First-principles data

At the LDA level, trigonal Ga3N2Sb (P3m1) (remark: doubtful: the k-mesh, or the interpolation on it, may be too coarse) shows an average DOS within approximately ±0.2 eV of the Fermi level of 0.181 states/eV per atom. At the SevenNet-l3i5 (machine-learned potential) level, trigonal In2GaAs2Sb (P3m1) shows a volume of 30.0 Å³/atom. At the r2SCAN+rVV10 level, rhombohedral NbTiN2 (R3m) (on the lattice of HfTiN2) shows a calculated band gap of 0.00 eV. At the PET-OMAD-S (machine-learned potential) level, rhombohedral SbAlNP (R3m) shows a volume of 16.4 Å³/atom. According to TPSS, LiNbO3-type zinc metastannate (R3c) (remark: doubtful) has a harmonic mean of the directional hole effective masses of 2.318 m₀. According to TPSS, orthorhombic TiNbAl2 (Pmmm) has a volume of 16.3 Å³/atom. At the PBE level, tetragonal HfTiN2 (P4/mmm) shows a volume of 10.8 Å³/atom. According to rev-vdW-DF2, trigonal ReMoSe4 (P-3m1) (on the lattice of SnMoSe4) has an average DOS within approximately ±0.4 eV of the Fermi level of 0.419 states/eV per atom. According to rev-vdW-DF2, monoclinic MoReTe4 (C2/m) (-2.4% uniaxial strain along [010]) has a calculated band gap of 0.00 eV. According to optB88-vdW, orthorhombic WVN2 (Pmma) has an average DOS within approximately ±0.2 eV of the Fermi level of 0.495 states/eV per atom. According to PBEsol, KNaTiO3 (C2/c) (+3% uniaxial strain along [010]) (remark: doubtful) has an electron band mass of 3.66 m₀. According to PBE, cubic MgAg2In (Fm-3m) has an average DOS within approximately ±0.2 eV of the Fermi level of 0.216 states/eV per atom, an avg. Fermi velocity vF of 13.74 10⁵ m/s, a free-carrier plasma energy averaged over all directions of 7.469 eV and a directionally averaged resistivity–mean free path product of 12.20 10⁻¹⁶ Ω m². At the CHGNet 0.3.0 (machine-learned potential) level, cubic perovskite lead hafnate shows a volume of 14.3 Å³/atom. Experimentally, PbHfO3 (Pbam) has a volume of 13.97 Å³/atom (diffraction). At the PBEsol level, α-zirconium monosilicide (+2.25% shear strain between [010] and [100]) shows an average DOS within approximately ±0.2 eV of the Fermi level of 0.266 states/eV per atom, a strain-induced change in total energy of 4.154 meV/atom and a shearing stress of 3.413 GPa. At the PBE+D3(BJ) level, PtTeSe (P3m1) shows a mass per unit volume of 10.25 g/cc, a ⟨dNN⟩ of 2.610 angstrom, a unit cell dimension a of 3.919 angstrom, a c-axis lattice parameter of 4.893 angstrom and an average nearest-neighbor distance at the 6-coordinate Pt site of 2.620 angstrom. At the PBE level, monoclinic Si8C7Ge (Pm) shows a unit cell dimension a of 7.659 angstrom, a length of lattice vector b of 3.149 angstrom, a c-axis lattice parameter of 7.668 angstrom, a mass per unit volume of 3.429 g/cc, a ⟨dNN⟩ of 1.924 angstrom and a β (conventional cell) of 92.91 degrees. According to PBE, monoclinic Pb3Ti2SnO9 (Pm) (-1.6% uniaxial strain along [010]) has a d_max from Pb to its first coordination shell of 2.950 angstrom and an average lateral strain of 0.789 %. According to LDA, TaNb3P4 (C2) (+2.25% uniaxial strain along [100]) has a calculated band gap of 0.00 eV. According to PET-OMAD-S+D3(BJ) (machine-learned potential), sphalerite zinc telluride has a G_Hill of 23.37 GPa, an E_VRH of 61.25 GPa, a C11 of 72.94 GPa, a C12 of 44.21 GPa and a C44 of 32.40 GPa. In experiments on it, the shear modulus is 23.5 GPa, the Young's modulus is 61.1 GPa, the C11 is 71.3 GPa (cubic), the C12 is 40.78 GPa (cubic, single crystal, 298 K) and the C44 is 31.2 GPa (cubic). According to EAM (force field), Fe2PtNi (I4/mmm) has a C44 of 88.74 GPa, a Poisson's ratio (Hill) of 0.380, a longitudinal sound speed in the polycrystalline material of 4.260 km/s, a polycrystalline transverse sound velocity of 1.873 km/s and a Debye temperature ΘD from the average sound velocity of 276.7 K. At the SevenNet-l3i5 (machine-learned potential) level, tetragonal MgZn2O3 (I-4m2) (-2.4% biaxial strain in the (001) plane) (remark: without LO-TO splitting) shows a maximum zone-center phonon frequency (no LO-TO splitting) of 590 1/cm. At the HSE06@PBE level, a two-dimensional structure of tin monoxide (+1% uniaxial strain in its plane, at right angles to a shortest lattice vector) shows a calculated band gap of 3.30 eV. According to PBE, hexagonal cesium magnesium chloride (P63/mmc) (+0.75% uniaxial strain along [0001]) has an average lateral strain of -0.086 %. At the PET-OMat-S (machine-learned potential) level, trigonal In2SbAlAs4 (P3m1) shows a C44 of 18.08 GPa. According to PBEsol+D3, tetragonal LiAgGa2S4 (I-42m) (+2.4% biaxial strain in the (001) plane, other dimensions held) has a harmonic mean of the directional hole effective masses of 0.607 m₀. According to AM05, tetragonal Ag2PdSiO4 (I-4m2) has a formation energy of -0.70 eV per atom. At the PBEsol level, orthorhombic zirconium germanate (Cmmm) (+3% uniaxial strain along [100]) shows a d_max from O to its first coordination shell of 2.123 angstrom and an average lateral strain of -0.561 %. At the LDA level, orthorhombic Pd3Pt3Si2 (Pmmm) shows an average DOS within approximately ±0.2 eV of the Fermi level of 0.314 states/eV per atom. At the r2SCAN+rVV10 level, monoclinic PbSbS2Br (C2/m) (-1% uniaxial strain along [100]) shows a volume of 28.1 Å³/atom. According to PBE, rhombohedral AuCrO2 (R-3m) has a maximum local spin moment of 2.429 Bohr magnetons. According to PBE, tetragonal RuCo4Si10 (I4/mmm) (-2% biaxial strain in the (001) plane) has a unit cell dimension a of 3.701 angstrom, a c-axis lattice parameter of 28.68 angstrom, a mass per unit volume of 5.221 g/cc, a ⟨dNN⟩ of 2.315 angstrom, a shortest center-to-vertex distance in the Si coordination polyhedron of 2.295 angstrom and a d_max from Si to its first coordination shell of 2.757 angstrom. According to rev-vdW-DF2, SbB7N8 (Amm2) has a formation energy of -0.70 eV per atom.